1. wurtzite CdTe (space group P63mc): DFT-r2SCAN computed lowest direct bandgap 1.292 eV [measured: CdTe (P63mc): band gap 1.47 eV (film, UV-Vis absorption)]
2. B1 cadmium(II) oxide, mercury atom occupying a cadmium lattice site (Hg_Cd), substitution level 1/16: DFT-r2SCAN energy of substitution 2.10 eV
3. rhombohedral elemental antimony, arsenic substitutional (As_Sb), substitution level 1/32: DFT-r2SCAN lattice parameter along the a axis 4.327 angstrom, lattice parameter c 11.61 angstrom, average distance from the dopant site to its 3 nearest neighbors 2.742 angstrom, change in cell volume per atom -0.871 %
4. beta-NaS (space group P63/mmc), (11-20) surface, 8.9 Å film: DFT-r2SCAN surface energy γ 0.46 J/m^2
5. Sn2GeS2Se4 (space group Cm), sheet, 2 layers: r²SCAN+D3(BJ) (remark: doubtful) IP 5.95 eV
6. CrB-type NiHf, (001) face, 10.2 Å thick layer: DFT-PBE surface energy γ 1.98 J/m^2
7. Bi2TiMoO8 (space group C2), neutral O vacancy (site 2 of 4), 24-atom cell: DFT-PBE average outward breathing displacement of the defect's nearest neighbours 0.688 angstrom, largest displacement of a host atom 0.699 angstrom
8. CoAgSb2 (space group P-3m1), (10-10) surface, 10.4 Å film: DFT (LDA) E_vac − E_F 4.67 eV
9. SnGeSeTe (space group No. 26), 2D sheet, number of layers: 4: DFT (LDA) computed band gap 0.58 eV
10. WNbS2Se2 (space group No. 187): PBE+D3(BJ) average DOS within approximately ±0.4 eV of the Fermi level 0.397 states/eV per atom
11. CaSeO4 (calcium selenate) (space group No. 180): DFT-PBEsol lattice parameter along the a axis 7.180 angstrom, lattice parameter c 6.604 angstrom
12. SiGe5N8 (space group No. 166): DFT-PBEsol average volume per atom 9.7 Å³ per atom
13. InAlN2 (space group Cm), (010) surface, 5.0 Å film: DFT-r2SCAN surface energy γ 1.89 J/m^2
14. L12 Co3Ta (space group No. 221), neutral cobalt on the tantalum site (Co_Ta), 32 atoms/cell: DFT-PBEsol (remark: doubtful) average DOS within approximately ±0.4 eV of the Fermi level 1.013 states/eV per atom, spin polarization ratio near the Fermi energy -35.14 %
15. Cu-Ni-Sn compound Cu2NiSn (space group No. 59), (100) face, 4.3 Å thick layer: DFT-PBEsol avg. NN distance r_NN 2.511 angstrom, z_max − z_min of the slab's atomic positions 2.658 angstrom, minimum distance between any two atoms 2.473 angstrom
16. sodium copper oxide (NaCu7O4) (space group No. 12), nitrogen atom occupying an oxygen lattice site (N_O) (4-fold site), substitution level 1/8: DFT-PBEsol lattice parameter along the a axis 6.360 angstrom, cell parameter along the b axis 5.848 angstrom, lattice parameter c 8.607 angstrom, average distance from the dopant site to its 4 nearest neighbors 1.802 angstrom, change in cell volume per atom -0.467 %
17. PbGeC2 (space group P3m1), neutral Pb vacancy (site 1 of 2), 32-atom cell, from the pure elements: RPBE (remark: doubtful: it includes the strain energy of another functional's geometry) defect formation enthalpy ΔH_f 3.27 eV
18. GaInAsSb (space group No. 160): DFT-PBE E_form -0.21 eV/atom
19. InGa3Te2Se2 (space group P3m1): PBE+D3 computed width of the largest electronic gap close to E_F 0.333 eV, computed gap between the highest occupied and lowest unoccupied levels 0.333 eV
20. Ga2TeSe (space group No. 156): GLLB-SC effective mass of electrons 0.11 m0
21. Y3SiN4Br (space group P-43m), Sc substituting for Y, 1 in 12: DFT-PBE computed width of the largest electronic gap close to E_F 1.808 eV, computed gap between the highest occupied and lowest unoccupied levels 1.808 eV
22. Al2PAs (space group No. 115), neutral hydrogen at an interstitial site (H_i), 32 atoms/cell: DFT-PBEsol largest displacement of a host atom 1.030 angstrom
23. titanium ruthenium oxide (TiRuO4) (space group No. 113), neutral vacant titanium site (Va_Ti), 24 atoms/cell: AM05 average DOS within approximately ±0.4 eV of the Fermi level 0.591 states/eV per atom
24. strontium nickel arsenide (SrNi2As2) (space group No. 139): DFT-PBE average DOS within approximately ±0.4 eV of the Fermi level 0.659 states/eV per atom